Simulation summary

With PET-OMat-S (machine-learned potential), we obtain for N1 Zn2 in P4₂/mnm a volume per atom of 13.1 Å^3/atom.
Calculations on α-molybdenum diboride (-0.5% strain applied along the [1-100] axis) with PBEsol yield a volume per atom of 8.6 Å^3/atom. Measurements on unstrained MoB2 (P6/mmm) find a volume of 8.14 Å³/atom (diffraction).
Calculations on SnSiN2 in P-6m2 with rev-vdW-DF2 yield a volume per atom of 14.5 Å^3/atom.
Calculations on zinc(II) oxide in P3m1 (under biaxial strain of +3.6% in the (0001) plane) with PET-OMAD-S (machine-learned potential) yield a volume per atom of 12.2 Å^3/atom. Measurements on unstrained ZnO (P63mc) find a volume of 11.80 Å³/atom (diffraction).
With r²SCAN+rVV10, we obtain for F2 Pt1 S2 in C2/m a volume per atom of 18.8 Å^3/atom.
With HSE06, we obtain for Co3 Ge1 Y3 in Cmcm (remark: doubtful: it relaxed to a cell whose proportions differ from the given one's by over 8%) a volume per atom of 18.3 Å^3/atom.
With MACE-MPA-0 (machine-learned potential), we obtain for Ba1 Ir1 K2 O5 in Immm (under biaxial strain of -0.5% in the (001) plane) a volume per atom of 16.6 Å^3/atom.
Calculations on CuI2 in C2/m with LDA yield a volume per atom of 28.8 Å^3/atom.
With HSE06, we obtain for Nb2 Sc1 Si2 Ti1 in Ima2 a volume per atom of 17.2 Å^3/atom.
Calculations on Cr1 Hg1 O2 in R-3m with PET-OMat-S (machine-learned potential) yield a volume per atom of 13.7 Å^3/atom.
With vdW-DF, we obtain for PbCd4S5 in I4/mmm a volume per atom of 23.6 Å^3/atom.
With PET-MAD-S 1.6+D3(BJ) (machine-learned potential), we obtain for C14H24Ge2 in C2/m (at 1 GPa) a volume per atom of 9.1 Å^3/atom.
Calculations on Al2 Ge1 Mn1 in Cmcm (in the ferromagnetic phase) with PBEsol yield a volume per atom of 14.3 Å^3/atom.
Calculations on Ag1 Ir1 La1 in Imma with PET-MAD-S 1.6 (machine-learned potential) yield a volume per atom of 20.4 Å^3/atom.
Calculations on Na2GaI3 in C2/m (Immm order) with HSE06 yield a volume per atom of 35.2 Å^3/atom.
Calculations on Al7 Co1 Cu4 in Cmm2 (pressure: 16 GPa) with PET-OMat-S (machine-learned potential) yield a volume per atom of 12.7 Å^3/atom.
Calculations on ordered Mg₀.₂₅Cd₀.₂₅Hg₀.₅Se in P3m1 (P3m1 ordering, 10% unlike pairs) with r2SCAN yield a volume per atom of 28.6 Å^3/atom.
With r²SCAN+D3(BJ), we obtain for SnH2F2 in C2/c (at 4 GPa) a volume per atom of 10.1 Å^3/atom.
With r2SCAN, we obtain for Co1 Ge1 Hf1 in Pnma (under biaxial strain of +4.5% in the (010) plane) a volume per atom of 15.6 Å^3/atom.
Calculations on La2Rh4FeBi3 in P-4m2 with MACE-MPA-0 (machine-learned potential) (remark: not the ground state) yield a volume per atom of 22.4 Å^3/atom.
Calculations on barium hexafluoronickelate(IV) in R-3m (under biaxial strain of +3% in the (0001) plane) with LDA yield a volume per atom of 13.1 Å^3/atom.
Calculations on Zr4Ir4Si3Ge in Pm (-4.5% uniaxial strain along [100]) with PBEsol yield a volume per atom of 15.7 Å^3/atom.
Calculations on C1 Cr1 N4 Zr4 in Imm2 with PBEsol yield a volume per atom of 11.4 Å^3/atom.
Calculations on LaAuZn2Si in Imm2 (-2.4% uniaxial strain along [100]) with PBEsol yield a volume per atom of 18.7 Å^3/atom.